Computed values

Within DFT (r2SCAN), BaCa2O3 in P-3m1 is found to have a formation energy of -2.98 eV/atom.
orthorhombic AuAlTe2 in #72 was studied in r2SCAN+rVV10, where its density equals 6.80 g/cm³, its energy above competing phases equals 7 meV/atom and its cohesive energy equals 3.48 eV/atom.
Within DFT (r2SCAN), monoclinic SrSn2O3 in #14 is found to have a magnetic moment of 0.00 μB/atom.
Within r2SCAN, Reuss's bound at 300 K, trigonal GaSiO3 in #162 is found to have a Reuss bulk modulus at 300 K by r2SCAN of 147.7 GPa.
antifluorite Mg2C was studied in DFT (r2SCAN), where its lattice thermal conductivity along a at 300 K by the Boltzmann equation in r2SCAN equals 30.70 W/(m K), its lattice thermal conductivity along b at 300 K by the Boltzmann equation in r2SCAN equals 30.70 W/(m K), its lattice thermal conductivity along c at 300 K by the Boltzmann equation in r2SCAN equals 30.70 W/(m K), its free path beyond which half of the heat is carried at 300 K by the Boltzmann equation in r2SCAN equals 21.6 nm, its mean lattice thermal conductivity with one isotope of each element at 300 K by the Boltzmann equation in r2SCAN equals 32.53 W/(m K) and its share of the heat-carrying phonons' scattering that is by four-phonon collisions at 300 K by the Boltzmann equation in r2SCAN equals 8.9 %.
orthorhombic Cd2ZnSe3 in #44 was studied in r2SCAN+rVV10, where its lattice thermal conductivity in its best direction at 300 K by the Boltzmann equation in r2SCAN equals 5.55 W/(m K).
Within DFT (r2SCAN), rhombohedral Zn2InSbO6 in #146 is found to have a computed band gap of 1.94 eV.
Experimentally, V2AlC (P63/mmc) has a formation enthalpy of -188 kJ/mol, or -0.488 eV per atom (give or take 0.037, at 298 K, from a reaction's equilibrium temperature). V2AlC MAX phase in P63/mmc was studied in DFT (r2SCAN), where its formation energy equals -0.59 eV/atom.
triclinic BaAlSi5O2N7 in #1 was studied in hybrid DFT (HSE06), where its magnetic moment equals 0.00 μB/atom.
monoclinic Na2CuF4 in #14 was studied in r2SCAN+U (remark: the magnetic order is undecided), where its largest atomic moment equals 0.80 μB, its magnetisation equals 0.14 T and its lead of parallel spins over the best other order equals 0.0 meV per magnetic atom.
tetragonal NbGeSb in #129 was studied in DFT (r2SCAN), where its formation energy equals -0.37 eV/atom.
Within DFT (r2SCAN), YAl3N4 in Cm is found to have a bulk modulus of 168 GPa.
Within DFT (r2SCAN), a (103)-oriented orthorhombic Nd3As2Se surface in #71 is found to have a work function of 2.99 eV.
Within DD-r2SCANH with spin-orbit coupling, cubic Si3As4 in #215 is found to have an excess of the least direct gap over the band gap by DD-r2SCANH of 0.03 eV.
rhombohedral AlSiP in #160 (temperature: 300, mass of: Si, mass: 72.0) was studied in Boltzmann equation in r2SCAN, with Si's mass set to 72, where its mean lattice thermal conductivity at 300 K by the Boltzmann equation in r2SCAN, with one element's mass changed equals 53.40 W/(m K), its lattice thermal conductivity in its best direction at 300 K by the Boltzmann equation in r2SCAN, with one element's mass changed equals 62.91 W/(m K), its lattice thermal conductivity in its worst direction at 300 K by the Boltzmann equation in r2SCAN, with one element's mass changed equals 34.38 W/(m K), its ratio of the best direction's lattice thermal conductivity to the worst's at 300 K by the Boltzmann equation in r2SCAN, with one element's mass changed equals 1.83, its mean lattice thermal conductivity with one isotope of each element at 300 K by the Boltzmann equation in r2SCAN, with one element's mass changed equals 54.90 W/(m K) and its mean width of the phonons, as a share of their frequency, at 300 K by the Boltzmann equation in r2SCAN, with one element's mass changed equals 0.34 %.
Within hybrid DFT (HSE06), BaCdSe2 in Pnma is found to have a computed least direct gap of 2.07 eV.
Within DFT (r2SCAN), monoclinic Ba2Cu2ZrS5 in #12 is found to have a shear modulus of 34 GPa and a Young's modulus of 86 GPa.
rhombohedral Ni3Se8 in #148 was studied in DFT (r2SCAN), where its formation energy equals -0.23 eV/atom.
Within r2SCAN+rVV10, with independent particles, orthorhombic Mn5Co3 in #65 is found to have a film's extinction coefficient k at 365 nm of 3.23 and a film's refractive index n at 365 nm of 2.85.
Within r2SCAN+rVV10, Ca3MgTe4 in Cmmm is found to have a bulk modulus of 44 GPa.
Within DFT (r2SCAN), a (130)-oriented orthorhombic KHo2CuSe4 surface in #63 (remark: 4f levels left out) is found to have an ionization potential of 4.52 eV.
orthorhombic Sc4BSe3 in #65 was studied in DFT (r2SCAN), where its width of the hyperbolic range of photon energy equals 0.01 eV, its chroma C* equals 6, its lightness L* equals 62, its redness a* equals 5, its yellowness b* equals 2 and its least plasma energy over polarisations equals 2.97 eV.
Within DFT (r2SCAN), orthorhombic Ta6AlC4 in #63 is found to have a density of 13.71 g/cm³, an energy above competing phases of 68 meV/atom, a cohesive energy of 8.05 eV/atom and a states at Fermi level of 0.36 per eV per atom.
Within r2SCAN+rVV10, orthorhombic BaSn2O3 in #63 is found to have a volume of 21.4 Å³/atom.
a (100)-oriented tetragonal BeAl2Te4 surface in #82 was studied in DFT (r2SCAN), where its ionization potential equals 5.46 eV.
W2Mo5 in R-3m was studied in DFT (r2SCAN), where its plasma energy in r2SCAN equals 7.68 eV, its resistivity at 300 K of a square wire 8 nm wide in r2SCAN equals 12.3 μΩ cm, its phonon-limited resistivity at 77 K by Ziman's formula in r2SCAN equals 0.70 μΩ cm, its Drude lifetime of the electrons at 300 K in r2SCAN equals 13.3 fs, its rise of the phonon-limited resistivity with temperature at 300 K in r2SCAN equals 0.379 % per K and its ratio of the highest to the lowest resistivity by direction in r2SCAN equals 1.07.
Within Boltzmann equation in r2SCAN, rhombohedral Ca3Al2O6 in #161 (temperature: 300) is found to have a mean lattice thermal conductivity in r2SCAN at 300 K of 1.55 W/(m K), a lattice thermal conductivity in its worst direction at 300 K by the Boltzmann equation in r2SCAN of 1.51 W/(m K), a ratio of the best direction's lattice thermal conductivity to the worst's at 300 K by the Boltzmann equation in r2SCAN of 1.07, a mean width of the phonons, as a share of their frequency, at 300 K by the Boltzmann equation in r2SCAN of 4.65 % and a share of the lattice thermal conductivity that is tunnelling between modes at 300 K by the Boltzmann equation in r2SCAN of 64.83 %.
Within r2SCAN+rVV10, a (10-17)-oriented rhombohedral CaSn4Te5 surface in #166 is found to have a surface energy of 0.38 J/m2.
Measurements on ZnTe (P63mc) find a band gap of 2.3 eV (nanostructure, micro-photoluminescence of single nanowires at room temperature). Within DD-RSH-CAM with spin-orbit coupling, wurtzite ZnTe in P63mc is found to have a computed band gap of 2.53 eV.
KZnP in P63/mmc was studied in hybrid DFT (HSE06), where its least vertical distance from the electrons' band to the next, near its edge, in HSE06, up to 5 eV equals 0.84 eV.
Within Ziman's formula (on r2SCAN's electron-phonon coupling, with PBEsol's spin-orbit correction), tetragonal MgHg2 in #139 is found to have a rise of the phonon-limited resistivity with temperature at 300 K in r2SCAN, with any correction for spin-orbit coupling of 0.339 % per K.
Experimentally, Li2CdSnS4 (orthorhombic, Pmn21) has a band gap of 3.26 eV. Within hybrid DFT (HSE06), tetragonal Li2CdSnS4 in #121 is found to have a computed least direct gap of 3.01 eV.